[rVV10] 1T-molybdenum(IV) telluride: volume per atom = 26.6 Å³/atom [measured: MoTe2 (P63/mmc): volume = 24.96 Å³/atom (diffraction)]
[DFT-PBEsol] tetragonal HgCd₂MgSe₄ (I-42m, tetragonal), under biaxial strain of -2.4% in the (001) plane: energy relative to the unstrained structure = 4.350 meV per atom, average in-plane stress (tensile positive) = -1.063 GPa
[DFT-r2SCAN] tetragonal ordered MgSe₀.₅S₀.₅ (P4/mmm, tetragonal), superlattice with a 1 + 1 repeat: volume per atom = 19.0 Å³/atom
[DFT-HSE06] rhombohedral Zn₃HgSe₂Te₂ (R3m, rhombohedral), +2% strain along [1-100], no Poisson relaxation: computed E_gap = 0.43 eV
[DFT-PBEsol] cubic W₄ZrSc (F-43m, cubic), under biaxial strain of -2.25% in the (111) plane: volume per atom = 17.6 Å³/atom
[r2SCAN+rVV10] tetragonal Pd₃Rh₂ (I4/mmm, tetragonal), cell parameters taken from Rh₂Ni₃ (remark: doubtful: the cells may be in different spin or electronic states, so their differences needn't come from the stated change): near-Fermi-level density of states (DOS, window half-width ≈ 0.2 eV) = 1.318 states/eV per atom
[DFT-PBEsol] Be2CuInS4 (I-42m), on the lattice of Be2CuGaS4: lowest optical phonon frequency at Γ (imaginary shown as negative) = 111.6 1/cm, ⟨ε_∞⟩ = 7.043, polarization-averaged long-wavelength refractive index = 2.654, Δn (n_e − n_o) = 0.021
[rev-vdW-DF2] beta-GaSe (P63/mmc), started as P63/mmc (remark: without LO-TO splitting): highest-frequency Γ mode without LO–TO splitting = 298 1/cm [measured: highest zone-centre phonon = 306.4 cm⁻¹ (hexagonal layered (beta), single crystal, Raman scattering)]
[DFT-HSE06] trigonal IrAgK₂Cl₆ (P-3m1, trigonal): lattice parameter a = 6.977 Å, unit cell dimension c = 6.878 Å, volumetric mass density = 3.384 g/cm³, mean nearest-neighbor separation = 2.577 Å, shortest center-to-vertex distance in the Cl coordination polyhedron = 2.354 Å, d_max from Cl to its first coordination shell = 2.354 Å
[rSCAN] SrSc2HfO6 (P-3m1): computed E_gap = 3.61 eV
[DFT-r2SCAN] C54-titanium disilicide: volume per atom = 14.0 Å³/atom [measured: volume = 14.14 Å³/atom (diffraction)]
[DFT-PBEsol] YPt2Cu3 (Imm2): B_0 = 154 GPa
[DFT-PBEsol] tetragonal InAuAg₂ (P4/mmm, tetragonal) (remark: without LO-TO splitting): highest-frequency Γ mode without LO–TO splitting = 154 1/cm
[DFT-PBEsol] tetragonal ordered In₀.₂Ga₀.₈P (I-4m2, tetragonal): E_f = -0.35 eV/atom
[DFT-HSE06] tetragonal MgBaTe₂ (P4/mmm, tetragonal): volume per atom = 36.3 Å³/atom
[DFT-HSE06] trigonal Al₂GaAs₃ (P3m1, trigonal), under biaxial strain of +2.4% in the (11-20) plane: computed lowest direct bandgap = 1.582 eV
[MACE-MPA-0 (machine-learned potential)] tetragonal Al₂LiKSi₂ (P4mm, tetragonal): single-crystal elastic constant C44 = 5.56 GPa, Poisson's ratio (Voigt–Reuss–Hill average) = 0.293, isotropic aggregate V_P = 4.474 km/s, speed of sound (shear waves, polycrystal) = 2.422 km/s, Debye temperature (elastic) = 282.1 K
[r2SCAN+D4] monoclinic Au₂Rb₅CsBr₄ (C2/m, monoclinic), under biaxial strain of -1.5% in the (001) plane: lowest optical phonon frequency at Γ (imaginary shown as negative) = 33.00 1/cm, ⟨ε_∞⟩ = 2.828, polarization-averaged long-wavelength refractive index = 1.682
[EV93] cubic FeLaSr₂O₆ (Fm-3m, cubic), cell parameters taken from Ba₂LaFeO₆: max. atomic spin moment m_s = 2.523 Bohr magnetons
[PET-OMat-S+D3(BJ) (machine-learned potential)] ceria (cerium(IV) oxide), +1.5% strain applied along the [001] axis: lattice thermal conductivity (κ_xx + κ_yy + κ_zz)/3 at 300 K = 13.06 W/mK, 300 K lattice thermal conductivity (LTC) transverse to the c axis = 12.60 W/mK, κ_L,c(300 K) = 13.97 W/mK, average lattice thermal conductivity of the isotopically pure crystal at 300 K = 13.08 W/mK [measured: unstrained CeO2 (Fm-3m): thermal conductivity = 11.7 W/(m K) (320 K, sample density 6.20 g/cm3), thermal conductivity = 14.1 W/(m K) (polycrystal, 95% dense, 295 K); unstrained CeO2 (cubic, Fm-3m): thermal conductivity = 12.1 W/(m K)]
[G0W0+BSE] tetragonal ordered MgSe₀.₂₅Te₀.₇₅ (I-42m, tetragonal): refractive index n at 589 nm with electron-hole interaction = 2.474
[HISS] tetragonal RhTi₂ (I4/mmm, tetragonal), -3.6% biaxial strain parallel to (001), zero out-of-plane strain: computed E_gap = 0.00 eV [measured: unstrained RhTi2 (phase not stated): band gap = 0 eV (a metal, no gap)]
[PET-OMAD-S (machine-learned potential)] Rh (Fm-3m): Voigt–Reuss–Hill shear modulus = 177.8 GPa, Young's modulus (Voigt–Reuss–Hill average) = 438.9 GPa, single-crystal elastic constant C11 = 472.7 GPa, single-crystal elastic constant C12 = 176.0 GPa, single-crystal elastic constant C44 = 200.7 GPa, Poisson's ratio (Voigt–Reuss–Hill average) = 0.234 [measured: shear modulus = 150 GPa (fcc, 293 K), Young's modulus = 379 GPa (293 K, low reliability), C11 = 413 GPa (fcc, 300 K), C12 = 194 GPa (fcc, 300 K), C44 = 184.1 GPa (single crystal, 300 K), Poisson's ratio = 0.26 (fcc)]
[SevenNet-l3i5 (machine-learned potential)] Cd5S3Se2 (I-4m2), -1% uniaxial strain along [001]: energy relative to the unstrained structure = 0.206 meV per atom, σ (uniaxial, tension positive) = -0.233 GPa
[HSEsol] monoclinic GaIn₃Te₂SeS (Cm, monoclinic) (remark: doubtful: it includes the strain energy of another functional's geometry): In₃GaTe₂Se₂–In₃GaTe₂S₂ mixing energy (Cm endmembers as reference) = -2.349 meV per atom
[DFT-PBEsol] tetragonal CuSr₂O₄ (I4/mmm, tetragonal): volume per atom = 12.8 Å³/atom
[DFT-r2SCAN] InHCl (I4/mmm), at 4 GPa: lowest optical phonon frequency at Γ (imaginary shown as negative) = 35.90 1/cm
[DFT-r2SCAN] enargite-type copper(I) tetrathiophosphate, under biaxial strain of -1.5% in the (010) plane: energy relative to the unstrained structure = 3.800 meV per atom, average in-plane stress (tensile positive) = -2.388 GPa
[DFT-PBEsol] D022 Ni₃V, under biaxial strain of -1.5% in the (001) plane: near-Fermi-level density of states (DOS, window half-width ≈ 0.2 eV) = 0.677 states/eV per atom, mean Fermi speed = 2.784 10⁵ m/s, energy relative to the unstrained structure = 5.550 meV per atom, average in-plane stress (tensile positive) = -5.515 GPa
[DFT-HSE06] ε-dititanium nitride, +0.75% strain applied along the [110] axis: near-Fermi-level density of states (DOS, window half-width ≈ 0.2 eV) = 0.350 states/eV per atom, energy relative to the unstrained structure = 0.822 meV per atom, σ (uniaxial, tension positive) = 2.896 GPa
[rVV10] PdGe2TeS4Se (P1): B_0 = 38 GPa
[r2SCAN+D3(BJ)] SnSSe (P63mc): computed E_gap = 1.07 eV [measured: SnSSe (alloy, P-3m1): band gap = 1.59 eV (nanostructure, diffuse reflectance)]